{"formula": "Al3PdSr", "sg": "I4mm, No. 107", "xc": "WC", "density of states N(E) averaged over approximately EF ± 0.2 eV [states/eV per atom]": 0.453}
{"formula": "HfSSe", "sg": "C2/m, No. 12", "case": "at 3 GPa", "xc": "mBEEF", "calculated minimum direct band gap [eV]": 0.858}
{"formula": "C8H5BrN4", "sg": "P-1, No. 2", "case": "at 3 GPa", "xc": "r²SCAN+rVV10", "calculated electronic band gap [eV]": 2.66}
{"formula": "Ti2Ta5", "sg": "I4/mmm", "xc": "r²SCAN+rVV10", "density of states N(E) averaged over approximately EF ± 0.2 eV [states/eV per atom]": 1.588}
{"formula": "Bi2Ca2SeSr2", "sg": "I4/mmm, No. 139", "xc": "WC", "hole effective mass (harmonic mean over directions) [m₀]": 0.139}
{"formula": "Li9NTe3", "sg": "Pm-3m, No. 221", "xc": "PBEsol", "ε(0)": 11.2}
{"formula": "FeInRuTa", "sg": "F-43m, No. 216", "xc": "HSE06", "bulk modulus K [GPa]": 230}
{"formula": "Hg2ZnTe3", "sg": "P-3m1", "xc": "PBEsol", "density of states N(E) averaged over approximately EF ± 0.2 eV [states/eV per atom]": 0.487}
{"formula": "CrMo4Si3", "sg": "I4/mcm, No. 140", "xc": "PBEsol", "calculated electronic band gap [eV]": 0.00}
{"formula": "NbPt3", "sg": "Pmmn", "case": "+1% biaxial strain in the (100) plane, other dimensions held", "xc": "r²SCAN", "density of states N(E) averaged over approximately EF ± 0.2 eV [states/eV per atom]": 0.566, "ΔE vs. the undeformed cell [meV/atom]": 5.851, "direction-averaged in-plane stress σip (positive for tension) [GPa]": 5.904}
{"formula": "F7K3Mg2", "sg": "I4/mmm, No. 139", "xc": "evGW@r²SCAN", "photon energy at which the absorption coefficient reaches 10 μm⁻¹ [eV]": 12.60, "optical reflectivity at a wavelength of 589 nm [%]": 1.989, "index of refraction n for 589 nm light": 1.328, "extinction coefficient at 589 nm": 0.000, "index of refraction n for 193 nm light": 1.355, "extinction coefficient at 193 nm": 0.000}
{"formula": "Co2Nb3PdSi3", "sg": "P3m1, No. 156", "xc": "SevenNet-l3i5 (machine-learned potential)", "volume [Å3/atom]": 16.0}
{"formula": "Cu2AlBS4", "sg": "P1", "xc": "PBEsol", "volume [Å3/atom]": 16.0}
{"formula": "CCoMgRh2", "sg": "P4/mmm, No. 123", "xc": "rev-vdW-DF2", "net magnetization [Bohr magnetons per atom]": 0.19}
{"formula": "AcLi2NaP2", "sg": "P-3m1, No. 164", "case": "+1.6% uniaxial strain along [0001]", "xc": "PBEsol", "calculated electronic band gap [eV]": 0.81}
{"formula": "C3H6N8", "sg": "P-1", "case": "at 4 GPa", "xc": "rVV10", "volume [Å3/atom]": 7.5, "lab value": "C3H6N8 (P-1) at ambient pressure: volume = 8.57 Å³/atom (150 K, diffraction)"}
{"formula": "CrN4Nb2Ti", "sg": "R3m, No. 160", "xc": "HSE06", "density of states N(E) averaged over approximately EF ± 0.2 eV [states/eV per atom]": 0.272, "spin polarization ratio near the Fermi energy [%]": -0.37, "maximum local spin moment [Bohr magnetons]": 2.579}
{"formula": "Mn2NbVO8", "sg": "P2/m", "xc": "HSE06", "net magnetization [Bohr magnetons per atom]": 0.67}
{"formula": "Ge2NiVZr2", "sg": "P-4m2, No. 115", "xc": "PBEsol", "C44 [GPa]": 69.95, "Poisson's ratio (Voigt–Reuss–Hill average)": 0.287, "polycrystalline longitudinal sound velocity [km/s]": 5.877, "polycrystalline transverse sound velocity [km/s]": 3.211, "Debye temperature from elastic constants [K]": 422.5}
{"formula": "MgScTa", "sg": "I4mm, No. 107", "xc": "MACE-MPA-0 (machine-learned potential)", "C44 [GPa]": 46.80, "Poisson's ratio (Voigt–Reuss–Hill average)": 0.351, "polycrystalline longitudinal sound velocity [km/s]": 3.768, "polycrystalline transverse sound velocity [km/s]": 1.805, "Debye temperature from elastic constants [K]": 219.5}
{"formula": "MoSe6W2", "sg": "P-6m2, No. 187", "case": "+1.5% biaxial strain in the (0001) plane", "xc": "evGW0@r²SCAN", "calculated electronic band gap [eV]": 1.44}
{"formula": "C7H10Se5", "sg": "P1, No. 1", "xc": "r²SCAN+rVV10", "remark": "doubtful", "hole effective mass (harmonic mean over directions) [m₀]": 2.035}
{"formula": "GeLaNi2", "sg": "Cmcm, No. 63", "xc": "r²SCAN", "a [angstrom]": 4.082, "unit-cell parameter b [angstrom]": 17.35, "unit-cell parameter c [angstrom]": 4.042, "D_calc [g/cm^3]": 7.634, "average nearest-neighbour interatomic distance [angstrom]": 2.553, "shortest Ge–neighbor distance in the first coordination shell [angstrom]": 2.362}
{"formula": "Ge6Pt7Zr4", "sg": "Im-3m, No. 229", "case": "at 10 GPa", "xc": "AM05", "density of states N(E) averaged over approximately EF ± 0.4 eV [states/eV per atom]": 0.716}